DFT results

Calculations on a (100) slab of MgZn2S2Se in Imm2 (slab thickness = 3.9 Å) with HSE06 hybrid DFT yield a computed band gap of 3.81 eV.

In experiments on bulk Sc2Se3 (Fddd), the band gap is 2.13 eV. With mBEEF, we obtain for a (010) slab of Sc2Se3 in P2_1/m (slab thickness = 5.7 Å) a computed band gap of 1.50 eV.

Calculations on a (100) slab of IrB in P4/nmm (slab thickness = 8.5 Å) with HSE06 hybrid DFT yield a computed band gap of 0.00 eV.

Calculations on a (100) slab of Ti2C in Pnma (slab thickness = 14.9 Å) with DFT (PBEsol) yield a computed band gap of 0.00 eV.

Calculations on a (11-20) slab of Y2ScN3 in P-3m1 (slab thickness = 10.0 Å) with HSE06 hybrid DFT yield a computed band gap of 1.58 eV.

Calculations on Al3Pt2 in P-3m1 with HSE12 yield a computed band gap of 0.00 eV.

Calculations on a (010) slab of ZrTiSi4 in P-1 (slab thickness = 5.0 Å) with HSE06 hybrid DFT yield a computed band gap of 0.00 eV.

Experiment gives bulk ZrSSe (alloy, P-3m1) a band gap of 1.32 eV (optical absorption). With HSE06 hybrid DFT, we obtain for a (010) slab of ZrSSe in Pnma (slab thickness = 5.8 Å) a computed band gap of 1.46 eV.

Calculations on a nanosheet of Ta5Te2 in I4/mmm (1 layer thick) with r2SCAN+D3(BJ)-ATM yield a computed band gap of 0.00 eV.

With rev-vdW-DF2, we obtain for a (0001) slab of Ir2Pt in P-3m1 (slab thickness = 20.0 Å) a computed band gap of 0.00 eV.

Calculations on SnPbSi4Ge6 in C2 with B3PW91 yield a computed band gap of 1.14 eV.

Calculations on ZnCd7S8 in Cm with HSE06 hybrid DFT yield a computed band gap of 2.29 eV.

Calculations on V6Mo5In in Immm with HSE06 hybrid DFT yield a computed band gap of 0.00 eV.

With vdW-DF3-opt1, we obtain for Mg5Pd6Sn in P2/m a computed band gap of 0.00 eV.

With HSE06 hybrid DFT, we obtain for a (100) slab of Rh4Ni5 in I4/mmm (slab thickness = 11.6 Å) a computed band gap of 0.00 eV.

Calculations on NbW3Mo2 in Imma with HSE06 hybrid DFT yield a computed band gap of 0.00 eV.

Calculations on a (100) slab of BaNiGe in P4/nmm (slab thickness = 10.3 Å) with DFT-LDA yield a computed band gap of 0.00 eV.

Calculations on a (100) slab of BaZrWN4 in P2_1/m (slab thickness = 10.9 Å) with HSE12s yield a computed band gap of 2.39 eV.

When bulk Sn (Fd-3m) is measured, the band gap is 0 eV (at an unstated temperature). Calculations on the (10-11) surface of hcp Sn in P63/mmc (10.2 Å film) with HSE06 hybrid DFT yield a computed band gap of 0.00 eV.

With HSE03, we obtain for a (010) slab of Y6Sb5Se in C2/m (slab thickness = 6.4 Å) a computed band gap of 0.00 eV.

With HISS, we obtain for a (100) slab of YFePdSi2 in I-4m2 (slab thickness = 11.8 Å) a computed band gap of 0.00 eV.

Calculations on a (001) slab of Pd2Ni in I4/mmm (slab thickness = 16.3 Å) with DFT (PBEsol) yield a computed band gap of 0.00 eV.

Calculations on the (101) surface of ScCuOS in P4/nmm (13.2 Å film) with DFT-LDA (remark: doubtful: the cells may differ in a second way, such as a distortion that only some of them made, so their differences needn't come from the stated change) yield a computed band gap of 1.21 eV.

With HISS, we obtain for LaRh2P2 in P4/nmm a computed band gap of 0.00 eV.

Calculations on Pb2SnSTe2 in Cm with DFT-LDA yield a computed band gap of 0.21 eV.

With DFT-LDA, we obtain for a (001)-cut slab of HfCrP (thickness ≈ 8 Å, Zr substituted for the outermost Hf) a computed band gap of 0.00 eV.

In experiments on ZnSnO3 (R-3), the optical gap is 3.7 eV (at an unstated temperature, by optical absorption). With HSE06 hybrid DFT, we obtain for ilmenite ZnSnO3 a computed band gap of 3.42 eV.

With r2SCAN meta-GGA, we obtain for the (11-20) surface of CdSnAsSb in R3m (6.7 Å film) a computed band gap of 0.00 eV.

With WC, we obtain for the (001) surface of MgYSc in P4/nmm (13.8 Å film) a computed band gap of 0.00 eV.

Measurements on bulk Pt3In (Cu3Au type, Pm-3m) find a band gap of 0 eV (a metal, no gap). With DFT (PBEsol), we obtain for a (100) slab of Pt3In in I4/mmm (slab thickness = 8.1 Å) a computed band gap of 0.00 eV.

With HSE06 hybrid DFT, we obtain for a (001) film of Pd2Au5Ag2 (about 8 Å thick (on the ordered crystal's own axes), with Hg for the outermost Au) a computed band gap of 0.00 eV.

Calculations on a (001) film of Hf2IrPd (about 9 Å thick (on the ordered crystal's own axes)) with HSE06 hybrid DFT yield a computed band gap of 0.00 eV.